DFT results

Task: estimate the vdW-DF-C09 result for hexagonal CoNbSe4 (P-6m2) (ε_biax = -1.5% in the (0001) plane).
Answer: atomic volume 19.1 A^3/atom

Q: What does SevenNet-l3i5+D3(BJ) (machine-learned potential) give for monoclinic GaAlAs2 (Cm)?
A: The atomic volume is 22.9 A^3/atom.

Task: estimate the SevenNet-l3i5 (machine-learned potential) result for cubic perovskite CaHfO3.
Answer: atomic volume 13.8 A^3/atom

Q: What does SevenNet-0 (machine-learned potential) give for tetragonal AlNbO4 (P-4m2)?
A: The atomic volume is 10.1 A^3/atom.

Task: estimate the PET-MAD-S 1.6 (machine-learned potential) result for tetragonal Ag5FBr4 (I4/mmm).
Answer: atomic volume 23.8 A^3/atom

Task: estimate the r2SCAN meta-GGA result for α-GeTe (R3m).
Answer: atomic volume 27.9 A^3/atom
Measurements on GeTe (Fm-3m) find a volume of 27.27 Å³/atom (diffraction).

Task: estimate the GGA-PBE result for trigonal Lu2InGaSe6 (P-3m1).
Answer: atomic volume 28.8 A^3/atom

Task: estimate the PET-MAD-S 1.6 (machine-learned potential) result for kesterite Cu2ZnSnSe4 (ε_biax = -1.2% in the (001) plane).
Answer: atomic volume 23.0 A^3/atom
Experiment gives unstrained Cu2ZnSnSe4 (I-42m) a volume of 22.93 Å³/atom (diffraction).

Q: What does PBE+D3(BJ) give for monoclinic SnPtS4 (P2/m) (pressurized to 4 GPa)?
A: The atomic volume is 18.4 A^3/atom.

Task: estimate the Stillinger-Weber (force field) result for trigonal Hg6S2Se3Te (P3m1).
Answer: atomic volume 27.9 A^3/atom

Task: estimate the r2SCAN meta-GGA result for α-Ge3N4.
Answer: atomic volume 12.4 A^3/atom

Q: What does RPBE give for orthorhombic WMo (Cmmm)?
A: The atomic volume is 16.2 A^3/atom.

Task: estimate the GFN1-xTB (tight binding) result for orthorhombic Mo3ReS8 (Pmm2) (remark: doubtful: it relaxed to a cell whose proportions differ from the given one's by over 8%).
Answer: atomic volume 17.7 A^3/atom

Task: estimate the GGA-PBEsol result for rhombohedral Cd3HgSe4 (R-3m).
Answer: atomic volume 22.4 A^3/atom

Task: estimate the PET-OMAD-S (machine-learned potential) result for trigonal Ga5AlN5P (P3m1).
Answer: atomic volume 12.4 A^3/atom

Task: estimate the TPSS result for tetragonal PtCuAl4 (P4/mmm) (pressurized to 2.5 GPa).
Answer: atomic volume 16.5 A^3/atom

Q: What does GGA-PBE give for monoclinic Ti2GaSeS2 (C2) ([010] axis strained uniaxially by +2.4%)?
A: The atomic volume is 17.7 A^3/atom.

Task: estimate the rev-vdW-DF2 result for orthorhombic Al2B3N5 (Fmm2).
Answer: atomic volume 10.4 A^3/atom

Task: estimate the r2SCAN+rVV10 result for MgLa2O4 (I4/mmm).
Answer: atomic volume 13.4 A^3/atom

Task: estimate the GGA-PBE result for rhombohedral LiNaTa2O6 (R3).
Answer: atomic volume 11.7 A^3/atom

Task: estimate the r2SCAN meta-GGA result for high-temperature clinoenstatite (MgSiO3).
Answer: atomic volume 10.7 A^3/atom
Experimentally, MgSiO3 (Pbca) has a volume of 10.42 Å³/atom (diffraction).

Q: What does PET-OMat-S (machine-learned potential) give for rhombohedral InGaO3 (R32) (ε_biax = -0.75% in the (0001) plane)?
A: The atomic volume is 11.6 A^3/atom.
Experimentally, unstrained InGaO3 (P63/mmc) has a volume of 11.42 Å³/atom (diffraction).

Q: What does MACE-MPA-0 (machine-learned potential) give for tetragonal KLa2TaO6 (P4mm)?
A: The atomic volume is 15.7 A^3/atom.

Q: What does GFN1-xTB (tight binding) give for Co3NiSi8 (Pmmm) (+4.5% uniaxial strain along [100])?
A: The atomic volume is 14.1 A^3/atom.

Task: estimate the r2SCAN meta-GGA result for zinc-blende LiF.
Answer: atomic volume 9.8 A^3/atom
In the lab, LiF (Fm-3m) shows a volume of 8.17 Å³/atom (diffraction).

Q: What does CHGNet 0.3.0 (machine-learned potential) give for tetragonal PdNi3 (P4/mmm)?
A: The atomic volume is 12.0 A^3/atom.

Task: estimate the GGA-PBEsol result for cubic MgCuN (F-43m).
Answer: atomic volume 11.0 A^3/atom

Q: What does SevenNet-0 (machine-learned potential) give for NbO2F (Amm2)?
A: The atomic volume is 15.8 A^3/atom.

Task: estimate the PET-OMat-S (machine-learned potential) result for orthorhombic BaMg14Ga (Amm2) (ε_biax = -1% in the (010) plane).
Answer: atomic volume 24.4 A^3/atom

Task: estimate the GGA-PBE result for monoclinic Y3Sc4N7 (Cm) (ε_biax = -2% in the (001) plane).
Answer: atomic volume 12.5 A^3/atom

Task: estimate the CHGNet 0.3.0+D3(BJ) (machine-learned potential) result for Ruddlesden-Popper Ba2SnO4 (I4/mmm) (-2.4% biaxial strain in the (001) plane).
Answer: atomic volume 16.2 A^3/atom
Experimentally, unstrained Ba2SnO4 (I4/mmm) has a volume of 16.17 Å³/atom (diffraction).

Task: estimate the PET-MAD-S 1.6 (machine-learned potential) result for HfSnSe4 (R-3m) (at 6 GPa).
Answer: atomic volume 21.0 A^3/atom